First-principles data

| formula | symmetry | system | theory | result | expt. |
|---|---|---|---|---|---|
| Sr2BiVO6 | Cmc21 | - | hybrid DFT (HSE06) | theoretical Eg 4.18 eV | - |
| Sc6InSe2S7 | C2/m | - | DFT (r2SCAN) | theoretical Eg 0.00 eV | - |
| BaZr2Ir3Al3 | P4/nmm | - | DFT (r2SCAN) | theoretical density 8.91 g/cc; atomisation energy per atom 5.77 eV/atom; density of states at the Fermi level 0.726 per eV per atom | - |
| B14As3P11 | C2, no. 5 | - | r²SCAN+rVV10 | theoretical density 3.54 g/cc; decomposition energy ΔEd (compound minus competing phases) 9 meV/atom; atomisation energy per atom 5.28 eV/atom | - |
| La6Pd7Se3 (lanthanum palladium selenide) | P4/mmm, no. 123 | neutral missing Se atom (VSe) | DFT (r2SCAN) | net moment change per monovacancy (ΔM_vac) 0.00 μ_B | - |
| Ac3O4 (actinium oxide) | P-3m1, no. 164 | - | DFT (r2SCAN) | atomic volume 20.7 Å3/atom | - |
| LaMgAlSiN4 | I-4, no. 82 | - | an estimate of Ce³⁺'s light (PBEsol ΔSCF and a learned potential's force constants) | estimated Ce³⁺ Stokes shift 0.14 eV; estimated FWHM of each of the two Ce³⁺ emission bands at 300 K 154 meV | - |
| Sr2As7I | P2_13, no. 198 | - | DFT (r2SCAN) | atomic volume 28.2 Å3/atom | - |
| Ba5Nb6O18 | P4/mmm | - | DFT (r2SCAN) | shear modulus 105 GPa; E-modulus 266 GPa | - |
| CaAl3BO7 | P-1 | - | hybrid DFT (HSE06) | theoretical min. direct gap 6.51 eV; theoretical density 2.96 g/cc; decomposition energy ΔEd (compound minus competing phases) 55 meV/atom | - |
| GeO2 | Pnma | - | G0W0 with spin-orbit coupling | theoretical Eg 5.24 eV | GeO2 (rutile, P42/mnm): band gap 4.68 eV |
| Y2Pd5Si2 (yttrium palladium silicide) | P4/mmm, no. 123 | (001) slab | DFT (r2SCAN) | surface energy 1.54 J m-2 | - |